Crystal & Symmetry & Case & Functional & Remark & top zone-centre optical mode [cm-1] & measured \\
\hline
Al$_7$In & P4/mmm & - & PBEsol & without LO-TO splitting & 297 & - \\
NbO$_3$Sr & Pm$\bar{3}$m & on the lattice of SrTiO3 & r2SCAN & without LO-TO splitting & 766 & - \\
AgHf$_2$ & I4/mmm & +3% biaxial strain in the (001) plane, other dimensions held & CHGNet 0.3.0 (machine-learned potential) & doubtful: it relaxed to a cell whose proportions differ from the given one's by over 8%; without LO-TO splitting & 104 & - \\
Be$_4$CdSe$_5$ & I$\bar{4}$m2 & - & SevenNet-0+D3(BJ) (machine-learned potential) & without LO-TO splitting & 543 & - \\
K2SrCdSb2 & Pmc21 & - & PBEsol & without LO-TO splitting & 152 & - \\
YbMg2SbBi & P3m1 & -0.75% uniaxial strain along [0001] & SevenNet-l3i5 (machine-learned potential) & without LO-TO splitting & 211 & - \\
AsGa$_2$P & P3m1 & +4.5% shear strain between [11-20] and [1-100] & PET-OMat-S+D3(BJ) (machine-learned potential) & without LO-TO splitting & 347 & - \\
CsCl-type RuSi & Pm-3m & at 3 GPa & PBE & without LO-TO splitting & 234 & - \\
gallium monophosphide (GaP) & - & - & PBE & without LO-TO splitting & 343 & highest zone-centre phonon 367 cm⁻¹ (zinc blende, Raman spectroscopy) \\
AlCu$_2$GaO$_4$ & P$\bar{3}$m1 & +3.6% biaxial strain in the (10-10) plane, other dimensions held & MACE-MPA-0 (machine-learned potential) & without LO-TO splitting & 637 & - \\
LiNRu & P6$_3$mc & +1.6% biaxial strain in the (0001) plane & SevenNet-0 (machine-learned potential) & without LO-TO splitting & 414 & - \\
SSe$_2$Y$_2$ & P$\bar{6}$m2 & - & MACE-MPA-0 (machine-learned potential) & without LO-TO splitting & 365 & - \\